Calculated properties

| Crystal | Symmetry | System | Functional | Remark | Result | observed |
|---|---|---|---|---|---|---|
| In₄B₂As₅Sb | P3m1, trigonal | - | PBEsol | - | cell volume per atom 24.1 Å3/atom | - |
| NbHfBaNaO₆ | F4̄3m, cubic | - | SevenNet-l3i5+D3(BJ) (machine-learned potential) | - | longitudinal sound speed in the polycrystalline material 6.865 km s⁻¹; aggregate shear-wave velocity V_S 3.881 km s⁻¹; Debye temperature (elastic) 537.0 K | - |
| Ge6Si3C | R3m | +2.4% biaxial strain in the (0001) plane, other dimensions held | PBEsol | - | calculated energy gap 0.00 eV | - |
| Ni₅S | P1̄, triclinic | lattice parameters set to Pd₅S values | WC | doubtful: the cells may differ in a second way, such as a distortion that only some of them made, so their differences needn't come from the stated change | magnetic moment 0.36 μB/atom | - |
| GaAlS₂Te | Pmm2, orthorhombic | sheared by +1.5% between the [100] and [001] axes | TM | doubtful | m_e* 0.52 mₑ | - |
| SnAlFe₆C₂ | P4/mmm, tetragonal | P4/mmm-ordered, unlike-pair fraction 67% | PBEsol+DMFT | - | largest paramagnetic-state d-shell local moment at long times 0.870 Bohr magnetons; largest equal-time local magnetic moment of any d shell 1.927 Bohr magnetons; QP mass enhancement 2.342 | - |
| AlNb₂HfC₂ | P6₃/mmc, hexagonal | - | r2SCAN | - | lattice constant a 3.162 angstrom; unit cell dimension c 19.20 angstrom; mass density 8.296 g/cm^3; nearest-neighbor distance averaged over all atoms 2.316 angstrom | - |
| NiCu₂Co₂ | P1̄, triclinic | P1̄-ordered, unlike-pair fraction 50% | MACE-MPA-0 (machine-learned potential) | - | ΔE vs. C2/m order -13.52 meV/atom | - |
| CdS | R3m, rhombohedral | -1.5% strain applied along the [11̄00] axis | PBEsol | - | cell volume per atom 24.7 Å3/atom | unstrained CdS (F-43m): volume 24.81 Å³/atom (diffraction) |
| Os4Pd5 | I4/mmm | - | LDA (VWN) | - | N(E) within ~0.2 eV of E_F 1.104 states/eV per atom | - |
| Al₅CuCo₄ | R3̄m, rhombohedral | - | PBEsol | - | calculated energy gap 0.00 eV | - |
| Ca₂Ge₃O₈ | C2/m, monoclinic | - | rigid-ion Morse (force field) | - | G_H 58.36 GPa; VRH Young's modulus 154.9 GPa; ν_H 0.327; longitudinal sound speed in the polycrystalline material 7.021 km s⁻¹; aggregate shear-wave velocity V_S 3.562 km s⁻¹; Debye temperature (elastic) 521.7 K | - |
| Ru₂TaZr | P4/mmm, tetragonal | -1.2% strain applied along the [100] axis | r2SCAN | - | calculated energy gap 0.00 eV | - |
| Ti₃SrBa₂O₉ | Cm, monoclinic | sheared by +3% between the [001] and [100] axes | optB88-vdW | - | m_e* 0.89 mₑ | - |
| Al2PAs | Pmn21 | -2.4% uniaxial strain along [010] | GFN1-xTB (tight binding) | - | cell volume per atom 21.2 Å3/atom | - |
| NbSiC₂ | P6₃mc, hexagonal | - | SCAN | - | N(E) within ~0.2 eV of E_F 0.380 states/eV per atom | - |